Relaxed structures from a DFT study of Mo on Ti's site in BaTiO3 (P4mm)

They can include metastable forms and reference structures, such as a clean host or a free molecule. Learned potentials proposed many of the starting structures, and made any amorphous part.

A periodic cell (12 Ba, 1 Mo, 36 O and 11 Ti atoms, charge -2, net moment 4 μB), relaxed in HSE06 with forces of up to 0.15 eV/Å left:
60
Lattice="-3.972 -7.944 -4.1134 3.972 -7.944 4.1134 -7.944 3.972 4.1134" pbc="T T T"
Ti -5.951 -5.958 -2.171
Mo -1.992 -5.962 -2.051
O -2.012 -11.926 -1.989
O -3.976 -9.945 -1.997
O -1.995 -8.041 -2.02
O -5.969 -7.946 -1.989
O -7.956 -5.978 -1.999
O -4.07 -5.968 -2.016
Ba -4.003 -7.983 -0.031
Ba -7.957 -3.964 -0.042
Ba -3.978 -3.948 -0.03
O -2.024 -13.9 0.134
O -5.953 -9.93 0.102
O -1.965 -9.937 0.131
O -9.93 -5.992 0.129
O -1.996 -5.959 0.105
O -5.967 -5.934 0.13
O -5.925 -1.984 0.12
O -1.982 -1.978 0.166
Ti -1.997 -9.946 1.941
Ti -9.924 -5.958 1.942
Ti -5.95 -5.973 1.943
Ti -5.971 -1.99 1.943
Ti -5.947 -9.931 2.046
Ti -1.979 -5.972 1.951
Ti -1.994 -1.986 1.991
O -1.984 -11.921 2.113
O 1.976 -11.823 2.093
O -3.871 -9.922 2.103
O 0.009 -9.914 2.113
O -1.978 -7.916 2.097
O 1.958 -7.931 2.121
O -5.943 -7.842 2.108
O -7.955 -5.958 2.11
O -3.956 -5.938 2.098
O -0.044 -5.95 2.104
O -5.935 -3.95 2.119
O -1.99 -3.978 2.107
O -7.855 -1.987 2.083
O -3.95 -1.991 2.118
O -5.942 -0.011 2.116
O -5.959 -9.931 4.084
Ba -7.935 -7.953 4.068
Ba -3.975 -7.951 4.078
Ba 0.004 -7.951 4.069
Ba -7.928 -3.984 4.081
Ba -3.947 -3.954 4.085
Ba -0.021 -3.958 4.067
Ba -7.936 0.021 4.084
Ba -3.956 -0.02 4.078
O -1.992 -5.979 4.224
O -5.956 -5.922 4.239
O -5.973 -1.983 4.239
Ti -1.967 -5.949 6.049
Ti -5.949 -5.959 6.054
Ti -5.932 -1.982 6.057
O -3.988 -5.959 6.225
O -1.979 -4.074 6.216
O -4.076 -1.986 6.222
Ba -3.97 -3.972 8.183

A periodic cell (12 Ba, 1 Mo, 36 O and 11 Ti atoms, charge +2), relaxed in DD-RSH-CAM with forces of up to 0.16 eV/Å left:
60
Lattice="-3.972 -7.944 -4.1134 3.972 -7.944 4.1134 -7.944 3.972 4.1134" pbc="T T T"
Ti -6.08 -5.968 -2.176
O -1.975 -11.897 -2.011
O -3.959 -9.917 -2.008
O -5.938 -7.936 -2.004
O -1.975 -7.839 -1.963
O -7.911 -5.958 -2.017
O -3.843 -5.955 -1.965
O -1.973 -4.07 -1.964
Ba -7.928 -3.985 -0.061
Ba -3.994 -7.953 -0.019
Ba -3.992 -3.958 -0.023
O -5.967 -9.934 0.11
O -1.985 -9.935 0.136
O -5.964 -5.955 0.144
O -1.979 -5.956 0.113
O -1.97 -1.979 0.136
O -1.963 -13.9 0.158
O -9.92 -5.935 0.177
O -5.982 -1.98 0.169
Ti -5.99 -9.941 1.872
Ti -2.027 -9.948 1.92
Ti -9.929 -6.054 1.948
Ti -5.987 -5.964 1.926
Ti -2.011 -5.963 1.926
Ti -5.859 -1.985 1.944
Ti -1.941 -1.984 1.92
Mo -9.926 -1.985 1.982
O -5.956 -11.909 2.109
O -1.968 -11.918 2.113
O -7.931 -9.929 2.108
O -3.963 -9.934 2.096
O 0.038 -9.942 2.113
O 1.997 -7.957 2.103
O -5.957 -7.948 2.104
O -1.974 -7.935 2.095
O -7.944 -5.951 2.116
O -3.947 -5.956 2.087
O 0.033 -5.958 2.1
O -5.968 -3.963 2.115
O -1.974 -3.965 2.091
O -8.043 -1.987 2.15
O -3.99 -1.981 2.088
O -5.966 0.002 2.119
Ba -3.954 -7.923 4.032
Ba -3.975 -3.982 4.04
Ba -7.963 -7.929 4.067
Ba -0.028 -7.936 4.055
Ba -7.941 -3.985 4.086
Ba -0.028 -3.99 4.06
Ba -7.934 0.004 4.086
Ba -3.975 -0.003 4.057
O -5.948 -9.928 4.317
O -5.95 -5.981 4.289
O -1.998 -5.959 4.255
O -5.953 -1.986 4.262
Ti -2.068 -5.963 6.038
Ti -5.976 -1.996 6.037
Ti -6.002 -5.872 6.063
O -3.954 -5.965 6.229
Ba -3.989 -3.98 8.174

A periodic cell (12 Ba, 1 Mo, 36 O and 11 Ti atoms, net moment 2 μB), relaxed in DD-RSH-CAM with forces of up to 0.14 eV/Å left:
60
Lattice="-3.972 -7.944 -4.1134 3.972 -7.944 4.1134 -7.944 3.972 4.1134" pbc="T T T"
Ti -5.998 -5.964 -2.165
O -1.983 -11.934 -1.997
O -1.985 -8.052 -2.015
O -5.959 -7.952 -1.989
O -7.92 -5.954 -2.004
O -3.979 -5.96 -1.966
Ba -3.988 -7.966 -0.031
Ba -7.96 -3.969 -0.048
Ba -3.984 -3.955 -0.031
O -9.929 -5.985 0.134
O -5.959 -5.956 0.146
O -1.984 -5.958 0.095
O -1.986 -1.969 0.149
O -1.975 -13.901 0.164
O -5.954 -9.934 0.158
O -1.989 -9.946 0.152
O -5.967 -1.979 0.159
Ti -5.963 -9.94 1.95
Ti -1.993 -9.944 1.933
Ti -9.938 -5.957 1.93
Ti -5.984 -5.964 1.936
Ti -2.004 -5.967 1.938
Ti -5.938 -1.991 1.946
Ti -1.977 -1.987 1.933
Mo -9.934 -1.986 2.037
O -5.943 -11.92 2.106
O -1.984 -11.905 2.126
O 1.99 -11.807 2.097
O -7.932 -9.93 2.109
O -3.97 -9.928 2.112
O -0.01 -9.903 2.101
O -5.941 -7.938 2.107
O -1.991 -7.93 2.098
O 1.989 -7.92 2.115
O -7.918 -5.983 2.102
O -3.939 -5.959 2.091
O -0.007 -5.957 2.09
O -5.951 -3.971 2.103
O -1.994 -3.971 2.096
O -7.926 -1.983 2.143
O -3.985 -1.987 2.105
O -0.015 -2.013 2.098
O -5.952 0.019 2.103
Ba -7.945 -7.957 4.065
Ba -3.981 -7.945 4.061
Ba -0.002 -7.933 4.063
Ba -7.939 -3.987 4.078
Ba -3.97 -3.97 4.062
Ba -0.005 -3.985 4.062
Ba -7.938 0.013 4.079
Ba -3.977 -0.008 4.066
O -1.982 -5.957 4.238
O -5.956 -5.929 4.244
O -5.955 -9.931 4.252
O -5.951 -1.983 4.253
Ti -5.971 -5.962 6.042
Ti -2.015 -5.966 6.042
Ti -5.962 -1.989 6.042
O -3.942 -5.931 6.209
Ba -3.972 -3.961 8.178

A periodic cell (12 Ba, 1 Mo, 36 O and 11 Ti atoms, charge -1, net moment 3 μB), relaxed in DD-RSH-CAM with forces of up to 0.12 eV/Å left:
60
Lattice="-3.972 -7.944 -4.1134 3.972 -7.944 4.1134 -7.944 3.972 4.1134" pbc="T T T"
Ti -5.958 -5.962 -2.175
Mo -1.99 -5.96 -2.06
O -1.988 -11.936 -1.989
O -3.981 -9.957 -2.001
O -1.987 -8.054 -2.009
O -5.978 -7.954 -1.996
O -7.962 -5.951 -1.999
O -4.083 -5.958 -2.01
Ba -4.006 -7.976 -0.027
Ba -7.966 -3.963 -0.039
Ba -3.988 -3.96 -0.04
O -2.017 -13.902 0.139
O -1.978 -9.94 0.143
O -9.931 -5.989 0.139
O -1.991 -5.958 0.118
O -5.969 -5.949 0.146
O -5.927 -1.983 0.123
O -5.956 -9.929 0.178
O -1.983 -1.976 0.151
Ti -1.991 -9.943 1.938
Ti -9.937 -5.954 1.942
Ti -5.971 -5.962 1.939
Ti -1.997 -5.968 1.94
Ti -5.969 -1.992 1.929
Ti -1.996 -1.986 1.947
Ti -5.962 -9.94 2.037
O -5.95 -11.931 2.102
O -2.004 -11.895 2.116
O 1.991 -11.806 2.101
O -7.961 -9.929 2.106
O -3.948 -9.919 2.1
O -0.003 -9.903 2.098
O -5.945 -7.917 2.106
O -1.99 -7.93 2.101
O 1.987 -7.922 2.122
O -7.925 -5.978 2.117
O -3.956 -5.962 2.101
O -0.014 -5.958 2.094
O -5.93 -3.973 2.105
O -1.991 -3.981 2.103
O -7.835 -1.986 2.093
O -3.947 -1.996 2.114
O -5.935 0.01 2.102
O -5.956 -9.932 4.079
Ba -7.931 -7.964 4.076
Ba -3.988 -7.957 4.072
Ba -0.002 -7.942 4.065
Ba -7.932 -3.984 4.076
Ba -3.956 -3.958 4.08
Ba -0.018 -3.962 4.077
Ba -7.933 0.018 4.077
Ba -3.962 -0.013 4.081
O -1.984 -5.964 4.239
O -5.951 -5.924 4.241
O -5.955 -1.982 4.258
Ti -5.959 -5.962 6.045
Ti -1.985 -5.968 6.046
Ti -5.96 -1.985 6.052
O -3.954 -5.936 6.221
Ba -3.959 -3.959 8.191

A periodic cell (12 Ba, 1 Mo, 36 O and 11 Ti atoms, charge -2), relaxed in DD-RSH-CAM with forces of up to 0.15 eV/Å left:
60
Lattice="-3.972 -7.944 -4.1134 3.972 -7.944 4.1134 -7.944 3.972 4.1134" pbc="T T T"
Ti -5.926 -5.96 -2.17
O -1.987 -8.027 -2.054
Mo -1.986 -5.957 -2.051
O -1.993 -11.939 -2.012
O -3.968 -9.938 -2.003
O -5.974 -7.926 -2.006
O -8.001 -5.947 -1.998
O -4.099 -5.948 -2.026
Ba -4.001 -7.973 -0.031
Ba -7.965 -3.961 -0.04
Ba -3.967 -3.96 -0.031
O -2.025 -13.893 0.121
O -5.957 -9.925 0.067
O -1.97 -9.935 0.134
O -9.94 -5.981 0.115
O -2.007 -5.964 0.134
O -5.984 -5.936 0.143
O -5.927 -1.983 0.081
O -1.98 -1.976 0.155
Ti -1.979 -9.937 1.948
Ti -1.98 -5.968 1.93
Ti -9.927 -5.944 1.943
Ti -5.987 -1.983 1.919
Ti -5.947 -5.957 1.952
O -7.822 -1.989 2.049
Ti -2.002 -1.992 2.001
O -2.006 -11.894 2.107
O 1.987 -11.828 2.058
Ti -5.941 -9.937 2.086
O -3.95 -9.922 2.069
O 0.002 -9.92 2.097
O -5.951 -7.911 2.07
O -1.992 -7.946 2.09
O 1.98 -7.918 2.101
O -7.945 -5.963 2.112
O -3.989 -5.962 2.104
O -0.022 -5.961 2.096
O -5.932 -3.966 2.091
O -1.988 -3.981 2.09
O -3.937 -1.99 2.099
O -5.94 -0.006 2.089
O -5.958 -9.926 3.954
Ba -7.929 -7.966 4.066
Ba -3.984 -7.952 4.075
Ba 0.02 -7.942 4.07
Ba -7.931 -3.97 4.063
Ba -0.013 -3.958 4.07
Ba -3.95 -3.947 4.082
Ba -7.94 0.016 4.074
Ba -3.956 -0.02 4.078
O -2.001 -5.973 4.246
O -5.966 -5.93 4.222
O -5.97 -1.983 4.248
Ti -5.946 -5.967 6.053
Ti -1.96 -5.962 6.055
Ti -5.946 -1.981 6.053
O -3.978 -5.949 6.225
O -1.989 -3.986 6.179
O -4.011 -1.981 6.194
Ba -3.967 -3.961 8.188

A periodic cell (12 Ba, 1 Mo, 36 O and 11 Ti atoms, charge -2, net moment 2 μB), relaxed in DD-RSH-CAM with forces of up to 0.19 eV/Å left:
60
Lattice="-3.972 -7.944 -4.1134 3.972 -7.944 4.1134 -7.944 3.972 4.1134" pbc="T T T"
Ti -5.942 -5.965 -2.177
O -2.013 -11.925 -1.999
O -3.964 -9.946 -2.008
O -1.995 -8.046 -2.03
O -5.972 -7.933 -2
O -7.965 -5.978 -2.012
O -4.077 -5.963 -2.03
Ba -7.955 -3.97 -0.055
O -5.95 -9.928 0.043
Ba -4 -7.98 -0.03
Ba -3.975 -3.939 -0.035
O -2.025 -13.9 0.132
O -1.958 -9.938 0.119
O -9.935 -5.997 0.125
O -1.993 -5.955 0.098
O -5.966 -5.924 0.114
O -5.923 -1.982 0.118
O -1.981 -1.974 0.168
Ti -1.992 -9.945 1.93
Ti -9.932 -5.951 1.935
Ti -5.95 -5.962 1.923
Ti -1.971 -5.967 1.935
Ti -5.981 -1.979 1.934
Mo -9.938 -1.987 2.043
Ti -2.005 -1.99 2.016
O -1.986 -11.912 2.096
O 1.976 -11.813 2.084
Ti -5.956 -9.933 2.056
O -3.852 -9.92 2.085
O 0.01 -9.909 2.101
O -1.978 -7.914 2.084
O 1.957 -7.931 2.112
O -5.946 -7.819 2.088
O -7.947 -5.954 2.095
O -3.959 -5.933 2.088
O -0.054 -5.949 2.096
O -1.991 -3.985 2.1
O -5.934 -3.944 2.106
O -7.851 -1.986 2.07
O -3.948 -1.989 2.11
O -5.942 -0.021 2.107
O -5.96 -9.928 4.059
Ba 0.006 -7.956 4.061
Ba -7.934 -7.942 4.056
Ba -3.974 -7.941 4.058
Ba -7.927 -3.984 4.073
Ba -3.952 -3.954 4.077
Ba -0.019 -3.957 4.064
Ba -7.944 0.03 4.078
Ba -3.961 -0.015 4.076
O -1.99 -5.984 4.218
O -5.956 -5.915 4.23
O -5.98 -1.982 4.236
Ti -5.949 -5.959 6.042
Ti -1.96 -5.948 6.039
Ti -5.94 -1.979 6.044
O -3.993 -5.959 6.211
O -1.986 -4.094 6.2
O -4.096 -1.986 6.207
Ba -3.977 -3.986 8.175

A periodic cell (12 Ba, 1 Mo, 36 O and 11 Ti atoms, charge -3, net moment 1 μB), relaxed in DD-RSH-CAM with forces of up to 0.15 eV/Å left:
60
Lattice="-3.972 -7.944 -4.1134 3.972 -7.944 4.1134 -7.944 3.972 4.1134" pbc="T T T"
Ti -5.937 -5.945 -2.06
O -1.987 -8.028 -2.041
O -4.057 -5.954 -2.04
O -1.972 -9.934 -0.074
O -5.974 -5.946 -0.074
Ba -4.013 -7.979 -0.02
Ba -7.975 -4.009 -0.038
Ba -3.979 -3.956 -0.024
O -2.02 -13.906 0.133
O -9.936 -5.986 0.127
O -1.981 -5.951 0.096
O -5.935 -1.948 0.087
O -1.989 -1.992 0.154
Ti -1.985 -5.96 1.939
Ti -5.967 -1.997 1.921
Ti -5.918 -9.902 2.046
Ti -1.978 -9.932 2.017
Ti -5.962 -5.95 2.016
Mo -9.926 -1.98 2.044
Ti -1.993 -1.972 2.001
O -1.993 -11.896 2.075
O 2.006 -11.816 2.082
O -4.056 -9.943 2.054
O 0.098 -9.896 2.066
O -5.976 -8.029 2.051
O -1.992 -7.912 2.07
O 1.991 -7.927 2.111
O -7.931 -5.968 2.079
O -3.944 -5.965 2.069
O -0.032 -5.965 2.094
Ti -9.927 -5.939 2.058
O -2.003 -3.999 2.093
O 1.975 -4.008 2.106
O -5.925 -3.87 2.067
O -7.846 -1.961 2.073
O -3.96 -1.975 2.095
O -0.033 -2.007 2.102
O -5.943 0.02 2.098
O -2 -0.028 2.098
O -4.01 1.992 2.089
O -5.967 -9.939 4.054
Ba -7.974 -7.974 4.079
Ba -3.976 -7.939 4.084
Ba 0.035 -7.911 4.093
Ba -7.93 -3.975 4.087
Ba -0.001 -3.971 4.091
Ba -3.942 -3.94 4.095
Ba -3.974 0.01 4.088
Ba -7.906 0.05 4.1
O -2.001 -5.973 4.225
O -5.925 -5.927 4.209
O -2.018 -2.016 4.178
O -5.968 -1.987 4.258
Ti -5.975 -5.962 6.049
Ti -1.987 -5.955 6.072
Ti -5.934 -1.983 6.078
O -3.954 -5.947 6.217
O -2.004 -4.016 6.2
O -4.031 -2 6.209
Ba -3.972 -3.978 8.198

A periodic cell (12 Ba, 1 Mo, 36 O and 11 Ti atoms, charge -4), relaxed in DD-RSH-CAM with forces of up to 0.12 eV/Å left:
60
Lattice="-3.972 -7.944 -4.1134 3.972 -7.944 4.1134 -7.944 3.972 4.1134" pbc="T T T"
Ba -3.963 -7.945 -4.103
Ti -5.895 -5.947 -2.104
O -1.982 -11.963 -2.009
O -3.975 -9.945 -2.002
O -1.974 -8.044 -2.033
O -5.967 -7.932 -2.012
Mo -1.978 -5.954 -2.019
O -8.007 -5.941 -1.972
O -4.083 -5.944 -2.001
Ba -3.974 -11.902 -0.004
Ba -3.984 -7.961 -0.004
Ba -7.923 -7.949 -0.003
Ba -7.951 -3.969 0.004
Ba -3.951 -3.956 -0.002
O -2.01 -13.887 0.123
O -1.971 -9.936 0.118
O -9.935 -5.979 0.103
O -1.995 -5.966 0.145
O -5.97 -5.939 0.137
O -5.937 -1.977 0.069
O -1.978 -1.966 0.109
Ti -1.96 -9.928 2.003
Ti -5.953 -5.951 2.02
Ti -1.978 -5.962 1.953
Ti -9.927 -5.914 2.01
Ti -6.001 -1.981 1.962
O -5.953 -11.907 2.08
O -2 -11.889 2.115
O 2.004 -11.808 2.081
O -7.957 -9.92 2.1
O -3.96 -9.919 2.083
O -0.02 -9.908 2.106
O -5.942 -7.926 2.076
O -1.991 -7.949 2.1
O 1.993 -7.887 2.106
O -7.918 -5.97 2.128
O -3.976 -5.961 2.12
O -0.017 -5.96 2.122
O -5.926 -3.971 2.092
O -1.985 -3.982 2.089
O -7.817 -1.988 2.075
O -3.931 -1.991 2.103
Ti -1.995 -1.981 2.074
O -5.94 0.002 2.096
Ti -5.93 -9.929 2.155
O -5.953 -9.923 3.996
Ba -7.918 -7.944 4.116
Ba -3.979 -7.939 4.12
Ba 0.029 -7.939 4.111
Ba -7.917 -3.974 4.101
Ba -3.95 -3.956 4.115
O -1.985 -1.981 4.096
Ba -7.934 0.024 4.112
O -5.955 -5.925 4.196
O -5.963 -1.981 4.239
O -1.997 -5.965 4.273
Ti -5.93 -5.994 6.146
Ti -1.954 -5.96 6.119
Ti -5.937 -1.979 6.095
O -3.962 -5.934 6.247

A periodic cell (12 Ba, 1 Mo, 36 O and 11 Ti atoms, charge -4), relaxed in DD-RSH-CAM with forces of up to 0.16 eV/Å left:
60
Lattice="-3.972 -7.944 -4.1134 3.972 -7.944 4.1134 -7.944 3.972 4.1134" pbc="T T T"
Ti -5.945 -5.947 -2.122
O -2 -11.929 -1.996
O -3.937 -9.926 -2.019
O -1.968 -8.062 -2.014
O -5.976 -7.895 -1.991
O -7.963 -5.953 -1.973
O -4.073 -5.956 -2
Mo -1.977 -5.967 -2.024
Ba -3.966 -11.887 -0.003
Ba -7.905 -7.926 -0.005
Ba -3.982 -7.928 0.006
Ba -0.003 -7.95 -0.001
Ba -7.926 -3.964 -0.02
Ba -3.959 -3.98 -0.004
Ba -0.029 -3.952 0.002
O -1.976 -9.965 0.081
O -9.914 -5.98 0.131
O -1.974 -5.958 0.051
O -5.931 -1.982 0.145
O -1.979 -1.928 0.144
O -2.019 -13.891 0.158
O -5.964 -5.929 0.161
Ti -1.979 -9.91 1.944
Ti -9.931 -5.951 1.976
Ti -5.962 -1.977 1.962
O -5.939 -11.943 2.081
O -2.005 -11.937 2.128
O 2.007 -11.831 2.087
Ti -5.942 -9.935 2.082
O -3.884 -9.945 2.084
O -0.085 -9.942 2.096
Ti 1.988 -9.918 2.074
O -1.988 -8.036 2.099
O -5.945 -7.914 2.075
O 1.974 -7.899 2.103
O -7.945 -5.974 2.108
Ti -5.94 -5.957 2.075
O -3.976 -5.952 2.122
Ti -1.966 -5.966 2.058
O 0.016 -5.949 2.131
O -5.928 -3.94 2.121
O -1.983 -3.872 2.09
O -7.827 -1.98 2.107
O -3.969 -1.972 2.115
Ti -2 -2.005 2.087
O -5.925 -0.006 2.119
O -1.973 -1.961 4.044
Ba -7.939 -11.901 4.117
O -5.952 -9.933 4.119
Ba -4.004 -7.961 4.104
Ba 0.025 -7.96 4.105
Ba -7.913 -7.94 4.113
O -5.953 -5.927 4.053
Ba -3.967 -3.96 4.114
O -1.957 -5.973 4.249
O -5.967 -1.97 4.241
Ti -1.984 -5.955 6.078
Ti -5.939 -1.971 6.066
O -3.854 -5.939 6.221
O -4.073 -1.979 6.218

A periodic cell (12 Ba, 1 Mo, 36 O and 11 Ti atoms, charge +1, net moment 1 μB), relaxed in DD-RSH-CAM with forces of up to 0.14 eV/Å left:
60
Lattice="-3.972 -7.944 -4.1134 3.972 -7.944 4.1134 -7.944 3.972 4.1134" pbc="T T T"
Ti -6.094 -5.968 -2.148
O -1.98 -11.914 -2.009
O -3.968 -9.939 -2.011
O -1.978 -7.988 -2.029
O -5.936 -7.93 -1.978
O -7.916 -5.965 -2.01
O -3.826 -5.959 -1.951
O -1.973 -3.926 -2.03
Ba -3.986 -7.969 -0.016
Ba -7.954 -3.963 -0.043
Ba -3.979 -3.955 -0.029
O -5.955 -9.933 0.15
O -9.927 -5.977 0.135
O -1.98 -5.956 0.117
O -5.952 -5.948 0.136
O -1.965 -13.903 0.181
O -1.984 -9.944 0.156
O -5.97 -1.978 0.171
O -1.977 -1.971 0.162
Ti -2.03 -9.954 1.933
Ti -6.001 -9.945 1.938
Ti -9.918 -5.984 1.919
Ti -5.98 -5.965 1.925
Ti -2.015 -5.975 1.934
Ti -1.925 -1.99 1.938
Mo -9.927 -1.988 2.006
Ti -5.843 -1.981 1.954
O -5.947 -11.927 2.102
O -1.959 -11.925 2.13
O -7.926 -9.929 2.099
O -3.946 -9.937 2.103
O 0.025 -9.918 2.106
O -5.942 -7.927 2.095
O -1.98 -7.931 2.097
O 1.994 -7.935 2.103
O -7.93 -5.969 2.095
O 0.017 -5.954 2.102
O -3.948 -5.947 2.09
O -1.984 -3.959 2.101
O -5.968 -3.945 2.11
O -3.985 -1.977 2.101
O -5.972 -0.007 2.117
O -8.061 -1.986 2.154
Ba -3.98 -7.945 4.048
Ba -0.011 -7.938 4.045
Ba -7.956 -7.951 4.058
Ba -7.949 -3.996 4.081
Ba -3.973 -3.978 4.064
Ba -0.015 -3.979 4.061
Ba -7.943 0.014 4.084
Ba -3.975 -0.007 4.086
O -5.953 -9.931 4.22
O -1.988 -5.964 4.249
O -5.96 -5.937 4.244
O -5.962 -1.984 4.243
Ti -2.077 -5.962 6.041
Ti -6.012 -5.943 6.031
Ti -5.993 -1.995 6.028
O -3.947 -5.945 6.212
Ba -3.982 -3.962 8.174

A periodic cell (12 Ba, 1 Mo, 36 O and 11 Ti atoms, charge -2, net moment 4 μB), relaxed in DD-RSH-CAM with forces of up to 0.19 eV/Å left:
60
Lattice="-3.972 -7.944 -4.1134 3.972 -7.944 4.1134 -7.944 3.972 4.1134" pbc="T T T"
Ti -5.955 -5.961 -2.165
Mo -1.994 -5.963 -2.057
O -2.011 -11.925 -1.986
O -3.977 -9.946 -2.001
O -1.997 -8.057 -2.019
O -5.969 -7.944 -1.992
O -7.955 -5.978 -1.999
O -4.087 -5.968 -2.017
Ba -3.999 -7.975 -0.024
Ba -7.964 -3.969 -0.047
Ba -3.968 -3.951 -0.026
O -2.026 -13.902 0.146
O -5.949 -9.927 0.068
O -1.958 -9.94 0.128
O -9.935 -6.001 0.136
O -1.993 -5.957 0.12
O -5.968 -5.928 0.136
O -5.92 -1.987 0.128
O -1.979 -1.976 0.174
Ti -1.993 -9.944 1.938
Ti -9.928 -5.959 1.946
Ti -5.956 -5.967 1.944
Ti -5.969 -1.985 1.943
Ti -1.978 -5.971 1.954
Ti -1.993 -1.988 2.013
O -1.983 -11.912 2.106
O 1.977 -11.809 2.091
Ti -5.954 -9.932 2.053
O -3.847 -9.921 2.093
O 0.014 -9.914 2.108
O -1.974 -7.918 2.095
O 1.96 -7.931 2.121
O -5.944 -7.817 2.1
O -7.946 -5.956 2.104
O -3.95 -5.937 2.102
O -0.046 -5.949 2.11
O -1.987 -3.982 2.11
O -5.935 -3.948 2.116
O -7.841 -1.99 2.076
O -3.952 -1.991 2.116
O -5.941 -0.017 2.113
O -5.958 -9.93 4.064
Ba -7.933 -7.956 4.069
Ba -3.979 -7.951 4.073
Ba 0.007 -7.954 4.074
Ba -7.932 -3.976 4.083
Ba -0.022 -3.96 4.074
Ba -3.952 -3.949 4.082
Ba -7.944 0.017 4.084
Ba -3.961 -0.02 4.074
O -1.991 -5.984 4.226
O -5.957 -5.917 4.245
O -5.977 -1.983 4.252
Ti -1.972 -5.95 6.05
Ti -5.953 -5.958 6.058
Ti -5.941 -1.983 6.06
O -3.98 -5.962 6.218
O -1.982 -4.097 6.208
O -4.094 -1.984 6.216
Ba -3.971 -3.976 8.184

A periodic cell (12 Ba, 36 O and 12 Ti atoms), relaxed in HSE06 with forces of up to 0.23 eV/Å left:
60
Lattice="-3.972 -7.944 -4.1134 3.972 -7.944 4.1134 -7.944 3.972 4.1134" pbc="T T T"
Ti -5.997 -5.959 -2.174
O -1.99 -11.924 -1.995
O -3.965 -9.928 -1.997
O -5.95 -7.933 -1.993
O -1.979 -7.943 -1.99
O -7.922 -5.953 -2.001
O -3.947 -5.953 -1.995
O -1.98 -3.965 -1.988
Ba -3.977 -7.942 -0.044
Ba -7.956 -3.964 -0.037
Ba -3.979 -3.969 -0.03
O -1.988 -13.898 0.145
O -5.957 -9.927 0.136
O -1.987 -9.932 0.148
O -9.927 -5.955 0.141
O -1.99 -5.959 0.146
O -5.958 -1.985 0.15
O -1.987 -1.982 0.139
O -5.96 -5.956 0.156
Ti -5.953 -9.922 1.928
Ti -1.994 -9.937 1.936
Ti -9.936 -5.954 1.938
Ti -1.979 -5.969 1.945
Ti -5.957 -5.943 1.944
Ti -9.97 -1.983 1.943
Ti -5.992 -1.975 1.948
Ti -2.006 -1.991 1.935
O -5.958 -11.916 2.117
O -1.98 -11.915 2.123
O -7.96 -9.938 2.112
O -3.979 -9.935 2.113
O 0 -9.931 2.115
O -5.964 -7.963 2.121
O 1.98 -7.953 2.12
O -1.99 -7.948 2.121
O -7.952 -5.964 2.117
O -3.984 -5.966 2.119
O -0.016 -5.965 2.114
O -5.956 -3.982 2.123
O -1.989 -3.967 2.12
O -7.915 -1.983 2.121
O -3.956 -1.983 2.117
O -5.951 0.008 2.12
Ba -7.952 -7.945 4.068
Ba -3.985 -7.947 4.074
Ba -0.011 -7.944 4.08
Ba -7.949 -3.967 4.07
Ba -3.979 -3.967 4.069
Ba -0.01 -3.972 4.066
Ba -7.952 0.001 4.083
Ba -3.978 0.001 4.072
O -5.96 -9.929 4.265
O -5.964 -5.96 4.261
O -1.992 -5.958 4.254
O -5.96 -1.987 4.257
Ti -5.986 -5.959 6.047
Ti -2.025 -5.953 6.051
Ti -5.945 -1.986 6.053
O -3.961 -5.957 6.224
Ba -3.982 -3.972 8.193
